compound & space group & case & theory & remark & calculated direct gap Eg,dir [eV] & experiment \\
\hline
CdZn2SSe2 & I-4m2 & - & HSE06@PBE & - & 2.103 & - \\
NaCl-type cesium iodide & - & - & GW (G₀W₀@PBEsol) & - & 6.125 & CsI (Pm-3m): band gap = 6.14 eV (9 K, three-photon spectroscopy) \\
ordered Ge0.5Si0.5C & R3m & -2.4% biaxial strain parallel to (11-20) & PBEsol & doubtful: the gap is so narrow that the bands may be crossed or inverted & 1.847 & - \\
magnesite (MgCO3) & R-3c & +1% biaxial strain in the (0001) plane & PBE+D4 & - & 5.555 & - \\
zinc oxide & F-43m & +2% biaxial strain parallel to (111) & LDA & - & 0.553 & unstrained ZnO (zinc blende, F-43m): band gap = 3.27 eV \\
antifluorite rubidium telluride & - & - & PBEsol & - & 2.142 & - \\
B1 lithium hydride & - & - & HSE06@PBE & - & 3.976 & - \\
KYO2 & R-3m & at the lattice parameters of KLaO2 & HSE06 & - & 4.693 & - \\
Ga3As2Sb & I-4m2 & - & LDA & doubtful: the gap is so narrow that the bands may be crossed or inverted & 0.042 & - \\
gallium arsenide & - & -1.5% uniaxial deformation along [001] & GW (G₀W₀@PBEsol) & - & 1.155 & unstrained GaAs (zincblende, F-43m): band gap = 1.5 eV \\
zinc germanium nitride & R-3m & -2.4% biaxial strain parallel to (0001) & PBEsol & - & 1.181 & unstrained ZnGeN2 (orthorhombic, Pna21): band gap = 3.3 eV (direct) \\
InBPSb & P3m1 & - & GW (G₀W₀@PBEsol) & - & 1.006 & - \\
ordered Ge0.25Si0.75 & P-4m2 & -2.4% biaxial strain parallel to (001) & PBE & doubtful: the gap is so narrow that the bands may be crossed or inverted & 0.689 & - \\
B2NAs & P-4m2 & - & B3LYP & - & 1.577 & - \\
Na3OCl & Pm-3m & +1.5% biaxial strain parallel to (001) & GW (G₀W₀@PBE) & - & 4.008 & - \\
lithium iodate & P6_3 & - & PBEsol & - & 3.516 & - \\
boron arsenate & I-4 & at the lattice parameters of BPO4 & PBE & - & 4.923 & - \\
half-Heusler TiPtGe & - & external pressure of 3 GPa & HSE06 & - & 2.677 & - \\
rock-salt strontium sulfide & - & - & GW (G₀W₀@PBE) & - & 4.396 & smallest direct gap = 4.83 eV (NaCl type, single crystal, 2 K, direct gap at X point) \\
ZnTe & F-43m & - & HSE06@PBE & - & 2.234 & band gap = 2.26 eV (cubic, 300 K) \\
zinc selenide & - & - & GW (G₀W₀@PBE) & - & 2.404 & band gap = 2.7 eV (zincblende, 298 K) \\
boron nitride & P-6m2 & -2% biaxial strain parallel to (0001) & HSE06@PBE & - & 6.007 & BN (hexagonal (h-BN), P63/mmc): smallest direct gap = 6.45 eV (film, doped, 300 K, photocurrent excitation spectroscopy) \\
zinc-blende aluminum phosphide & - & +1% biaxial strain parallel to (001) & r2SCAN & - & 3.781 & unstrained AlP (zincblende, F-43m): smallest direct gap = 3.62 eV (300 K, excitonic gap, photoluminescence) \\
lithium barium fluoride & Pm-3m & external pressure of 8 GPa & PBE0@PBE & - & 9.781 & LiBaF3 (Pm-3m) at ambient pressure: optical gap = 10.08 eV (single crystal, VUV absorption edge) \\